Experiment gives CdO (Fm-3m) a smallest direct gap of 2.29 eV (polycrystal, Burstein-shifted, degenerate n-type, 0.9-1.6e20 electrons per cm3, photocurrent quantum-yield spectra).
Task: estimate the r2SCAN result for a CdO(110) slab [F$\bar{4}$3m, cubic] (9.0 Å slab).
Answer: calculated smallest direct gap 0.745 eV

Q: What does PBEsol give for In substituting for Ga (site 2 of 2) in Ga3AlAs4 [Pmm2] (1 in 12)?
A: The lattice constant a is 4.040 Å, the lattice constant b is 8.076 Å, the lattice constant c is 5.713 Å, the mean distance from the doped site to its 4 nearest neighbours is 2.596 Å and the change in volume per atom is 1.261 %.

Experiment gives LiCl (Fm-3m) a bulk modulus of 29.68 GPa (NaCl structure, ultrasonic).
Q: What does r2SCAN give for rock-salt LiCl?
A: The bulk modulus is 36 GPa.

In the lab, bulk InGaO3 (β-Ga2O3 type, C2/m) shows a band gap of 3.3 eV (approximate).
Q: What does LDA give for a monoclinic InGaO$_3$(100) slab (12.7 Å slab)?
A: The calculated smallest direct gap is 1.738 eV.

Task: estimate the MACE-MPA-0 (machine-learned potential) result for Ti2Nb2CoRu3 [Fmmm].
Answer: volume 15.0 Å³ per atom

Q: What does PBE give for an AgTcO$_4$(001) slab [I4$_1$/a, tetragonal] (5.5 Å slab)?
A: The calculated smallest direct gap is 1.299 eV.

In the lab, AuSn4 (η, PtSn4 type, Aea2) shows a formation enthalpy of -39.5 kJ/mol.
Q: What does PBEsol give for eta-AuSn$_4$ [Ccce, orthorhombic]?
A: The energy of formation is -0.13 eV per atom.

Task: estimate the PBE result for a CuGaSSe(010) slab [Cc, monoclinic] (7.7 Å slab).
Answer: ionization potential 5.23 eV

Q: What does LDA give for the neutral Si self-interstitial in IrNi$_7$Ge$_2$Si$_6$ [Pm, monoclinic] (32-site supercell)?
A: The density of states within about 0.4 eV of the Fermi level is 0.309 states/eV per atom.

Task: estimate the PBE result for an atomically thin sheet of Hf$_3$ZrS$_4$Se$_4$ [Pm, monoclinic] (1-layer).
Answer: hole mass (harmonic mean over directions) 0.205 m_e

Q: What does PET-OMAD-S (machine-learned potential) give for ordered Cd$_{0.75}$Hg$_{0.25}$S [P$\bar{4}$3m, cubic]?
A: The volume is 24.9 Å³ per atom.

In the lab, HgSO4 (Pmn21) shows a volume of 12.65 Å³/atom (diffraction).
Q: What does SevenNet-0+D3(BJ) (machine-learned potential) give for HgSO$_4$ [Pmn2$_1$, orthorhombic]?
A: The volume is 13.1 Å³ per atom.